First-principles data

Measurements on bulk BN (phase not stated) find a band gap of 6.4 eV (300 K, indirect). revPBE gives the (10-10) surface of w-BN (space group P63mc) (4.4 Å film) a theoretical band gap of 4.66 eV.
WC predicts that a slab cut parallel to the (110) plane of VFe (about 10 Å thick, with cobalt in place of the outermost vanadium) (remark: doubtful) has a theoretical band gap of 0.00 eV.
WC predicts that the (100) face of Ba2Ni5Ge4 (space group C2/m, no. 12) (10.8 Å thin film) has a theoretical band gap of 0.00 eV.
Measurements on bulk PdSe2 (layered pentagonal, Pbca) find a band gap of 0.49 eV (300 K, photoconductor spectral response). DFT-PBE gives the (001) face of pyrite-type palladium diselenide (9.4 Å thin film) a theoretical band gap of 0.00 eV.
SCAN gives a 2D sheet of NbSnPtSe5S a theoretical band gap of 0.00 eV.
DFT (LDA) gives Sb2Ge2Se5 (space group P-3m1, no. 164) a theoretical band gap of 0.00 eV.
HSE06@PBE predicts that a slab cut parallel to the (110) plane of cadmium telluride (about 12 Å thick, with sulfur in place of the outermost tellurium) has a theoretical band gap of 1.40 eV.
PBE+D4 gives AlGaSb2 (space group P-4m2, no. 115) a theoretical band gap of 0.46 eV.
RPBE predicts that a (11-20) film of VN (about 8 Å thick) (remark: doubtful) has a theoretical band gap of 0.00 eV.
As measured, WSSe (P3m1) has an optical gap of 1.9 eV (film, 1 layer, 0 K, photoluminescence). rSCAN gives a sheet of 2H-WSSe (space group P63mc) (2 layers) a theoretical band gap of 1.11 eV.
DFT-PBEsol gives the (010) surface of HfZrO4 (space group P21/m) (5.4 Å film) a theoretical band gap of 2.88 eV.
hybrid DFT (HSE06) gives a 2D sheet of InGaS2 (space group P3m1, no. 156) (4L) a theoretical band gap of 1.84 eV.
Experimentally, bulk PbGeS3 (monoclinic, P21/c) has a band gap of 2.57 eV. HSE06@PBE predicts that a 2D sheet of PbGeS3 (space group P2_1/c, no. 14) (2L) has a theoretical band gap of 2.71 eV.
DFT (r2SCAN) gives GaAlSbAs (space group R3m) a theoretical band gap of 0.80 eV.
HSE06@PBE predicts that a 2D sheet of SnGeSeTe (space group Pmc2_1, no. 26) (4L) has a theoretical band gap of 1.04 eV.
Measurements on bulk SnS2 (4-layer polytype, P63mc) find a band gap of 2.22 eV (optical absorption). HSE06@PBE predicts that a 2D sheet of 4H-tin disulfide (2L) has a theoretical band gap of 2.24 eV.